Computed values

[HSE06] HfZrZnN [C2/m]: formation energy from the elements = -1.03 eV atom⁻¹
[r2SCAN] TiNi6P4 [P-6m2]: formation energy from the elements = -0.62 eV atom⁻¹
[OFR2] ordered Hf0.5Zr0.5Ir2Ga [Cmmm]: formation energy from the elements = -0.83 eV atom⁻¹
[LDA] Ni2In [Fd-3m]: formation energy from the elements = -0.05 eV atom⁻¹
[HSE06] TaIr5 [Cmmm]: formation energy from the elements = -0.53 eV atom⁻¹
[LDA] La2Sc2Sn2N [I4/mmm]: formation energy from the elements = -1.24 eV atom⁻¹
[PBEsol] Ca3Nb2O8 [C2/m]: formation energy from the elements = -2.97 eV atom⁻¹
[HSE06] NbAgCo4 [F-43m] (remark: doubtful): formation energy from the elements = 0.00 eV atom⁻¹
[r2SCAN] LiCu3TiS4 [P-43m]: formation energy from the elements = -0.99 eV atom⁻¹
[r2SCAN+rVV10] LiSnP [P3m1]: formation energy from the elements = -0.37 eV atom⁻¹
[HSE06] BeAlB [F-43m]: formation energy from the elements = -0.09 eV atom⁻¹
[HSE06] ordered Cd0.2Mg0.2Zn0.6S0.2Te0.8 [Cm]: formation energy from the elements = -0.73 eV atom⁻¹
[PET-OMat-S (machine-learned potential)] TaRu2Co [P4/mmm]: formation energy from the elements = -0.19 eV atom⁻¹
[BLYP] Sc2RhZn [Fm-3m] (remark: doubtful: it includes the strain energy of another functional's geometry): formation energy from the elements = -0.72 eV atom⁻¹
[HSE06] Sc2MoC2 [C2/c]: formation energy from the elements = -0.58 eV atom⁻¹
[r2SCAN+D4] Sr4BaS5 [I4/mmm] (remark: doubtful: it includes the strain energy of another functional's geometry): formation energy from the elements = -2.51 eV atom⁻¹
[PBEsol] Ti2LiSb3 [P-4m2]: formation energy from the elements = -0.42 eV atom⁻¹
[LDA] Rb2CaMgSb2 [P-4m2]: formation energy from the elements = -0.80 eV atom⁻¹
[r2SCAN] magnesium niobate [C2/m]: formation energy from the elements = -2.92 eV atom⁻¹; vs experiment: MgNb2O6 (Pbcn): formation enthalpy = -2576 kJ/mol (powder, DSC heat of reaction of MgO with Nb2O5)
[r2SCAN] Cd5SSe2Te2 [R3m]: formation energy from the elements = -0.54 eV atom⁻¹
[PBEsol] ZnPt2In [Cmcm]: formation energy from the elements = -0.46 eV atom⁻¹
[r2SCAN] Ca2InCuP2 [P-6m2]: formation energy from the elements = -0.60 eV atom⁻¹
[r2SCAN+D3(BJ)-ATM] Na2SiS3 [Cmc2_1]: formation energy from the elements = -1.23 eV atom⁻¹
[r2SCAN] ordered Ge0.2Si0.8C [I-4m2]: formation energy from the elements = -0.21 eV atom⁻¹